Computed values

Within r2SCAN meta-GGA, chalcopyrite SnZnP2 (I-42d) (+1.5% [110] uniaxial strain) (remark: without LO-TO splitting) is found to have a top optical phonon of 352 cm-1.
ilmenite-type MgSiO3 was studied in M06, where its theoretical band gap equals 9.19 eV. Measurements on MgSiO3 (enstatite, Pbca) find a band gap of 8.8 eV (300 K, normal-incidence specular reflectance).
Within rVV10, orthorhombic S (Cmcm) (at a pressure of 4 GPa) (remark: without LO-TO splitting) is found to have a top optical phonon of 710 cm-1. Experiment gives S (orthorhombic S8, Fddd) at ambient pressure a highest zone-centre phonon of 470 cm⁻¹ (powder, Raman).
Within r2SCAN meta-GGA, orthorhombic PdNi2O4 (Cmmm) (remark: not the ground state) is found to have a net moment of 0.57 μB/atom.
orthorhombic CdMg3O4 (Pmmm) (+0.75% [100] uniaxial strain) was studied in DFT (PBEsol), where its lowest optical phonon at the zone centre (negative if imaginary) equals 114.3 cm⁻¹, its mean electronic relative permittivity equals 3.983 and its long-wavelength refractive index (mean over directions) equals 1.996.
SrTiNiAs2 (I-4m2) was studied in DFT (PBEsol) (remark: without LO-TO splitting), where its top optical phonon equals 321 cm-1.
cubic PdAuYLa (F-43m) was studied in DFT (PBEsol), where its bulk modulus equals 85 GPa.
hexagonal GaW2C (P63/mmc) (at a pressure of 1.5 GPa) was studied in HSE06 hybrid DFT, where its volume equals 13.1 Å³/atom.
trigonal Rh2Pt (P-3m1) (cell parameters taken from PtPd2) was studied in DFT-LDA, where its density of states within about 0.2 eV of the Fermi level equals 1.621 states/eV per atom and its mean Fermi velocity equals 3.940 10⁵ m/s.
tetragonal AlGaHgSe4 (I-4) was studied in r2SCAN meta-GGA, where its mean electron mass equals 0.18 m_e.
trigonal AlSiCN (P3m1) ((11-20) in-plane biaxial strain of +1.5%) was studied in vdW-DF3-opt1, where its energy relative to the unstrained cell equals 6.690 meV/atom and its mean in-plane stress, positive in tension equals 6.876 GPa.
Ga (Cmcm) was studied in HSE06 hybrid DFT, where its lowest optical phonon at the zone centre (negative if imaginary) equals 46.79 cm⁻¹.
Within DFT (PBEsol), monoclinic Al6WMoTi4 (C2/m) is found to have a volume of 15.4 Å³/atom.
Within SevenNet-0+D3(BJ) (machine-learned potential), monoclinic YNa3P2O8 (C2/m) (remark: without LO-TO splitting) is found to have a top optical phonon of 1107 cm-1.
Rh2O3(II)-type Ga2O3 ((010) in-plane biaxial strain of -0.5%) was studied in HSE06 hybrid DFT, where its theoretical smallest direct gap equals 4.529 eV, its energy relative to the unstrained cell equals 0.643 meV/atom and its mean in-plane stress, positive in tension equals -2.220 GPa. When unstrained Ga2O3 (β, C2/m) is measured, the smallest direct gap is 4.9 eV (ARPES).
Within PET-OMAD-S (machine-learned potential), V3MoRu2 (P4/mmm) (remark: without LO-TO splitting) is found to have a top optical phonon of 313 cm-1.
monoclinic Mn3BeTe4 (Cm) was studied in r2SCAN meta-GGA, where its volume equals 29.1 Å³/atom.
monoclinic Zn4HgCdSe2Te4 (C2) was studied in DFT (PBEsol), where its mean electron mass equals 0.05 m_e.
ZrSnSe2Te2 (P3m1) was studied in vdW-DF2, where its energy of formation equals -0.61 eV/atom.
Within r2SCAN meta-GGA, monoclinic Rh2Ti (P2/m) is found to have a lattice constant a of 3.855 Å, a lattice constant b of 3.717 Å, a lattice constant c of 6.262 Å, a density of 9.868 g/cm³, a mean distance to the nearest neighbour of 2.637 Å and a mean distance from Rh to its 12 nearest neighbours of 2.714 Å.
Within DFT (PBEsol), monoclinic GaInB3N5 (Cm) is found to have an energy of formation of -0.53 eV/atom.
Within PET-OMAD-S (machine-learned potential), tetragonal Ca2HgNBi (P4/mmm) is found to have an energy of formation of -0.63 eV/atom.
Within HSE06 hybrid DFT, tetragonal Zn2AcPN4 (I-42m) ((100) in-plane biaxial strain of +0.75%) is found to have a theoretical band gap of 2.64 eV.
Within PET-OMat-S (machine-learned potential), tetragonal Al2PBi (I-42d) (+1.5% [001] uniaxial strain) is found to have an energy relative to the unstrained cell of 1.114 meV/atom and a uniaxial stress, positive in tension of 0.896 GPa.
Within WC, rhombohedral Sb3Se2 (R-3m) (cell parameters taken from Sb3Te2) (remark: doubtful: it relaxed to a cell whose proportions differ from the given one's by over 8%) is found to have a density of states within about 0.2 eV of the Fermi level of 0.668 states/eV per atom.
Within AM05, Cd2SeS (P-4m2) (3 + 3 superlattice) is found to have a volume of 26.8 Å³/atom.
trigonal Al3In3P2As4 (P3m1) was studied in DFT (PBEsol), where its transverse speed of sound in a polycrystal equals 2.741 km/s and its elastic Debye temperature equals 313.2 K.
hexagonal GaNiTi (P-62m) ((10-10) biaxial strain, ε∥ = +1%, ε⊥ = 0) was studied in HSE06 hybrid DFT, where its theoretical band gap equals 0.00 eV.
rhombohedral CoLuH6 (R-3m) was studied in HSE06+BSE (remark: doubtful), where its binding energy of the lowest direct exciton equals 0.500 eV.
monoclinic Ga2Fr2P2O (C2/m) was studied in r2SCAN+D3(BJ)-ATM, where its theoretical band gap equals 1.42 eV.
Within MVS, SrInP (P3m1) is found to have a mean electron mass of 0.53 m_e.
Within LDA (VWN), hexagonal TiS2 (P63mc) ((0001) biaxial strain, ε∥ = +2.4%, ε⊥ = 0) is found to have a theoretical band gap of 0.16 eV. Experiment gives unstrained TiS2 (C6 (CdI2 type), P-3m1) an optical gap of 0.7 eV (298 K, near-stoichiometric, slightly Ti-rich).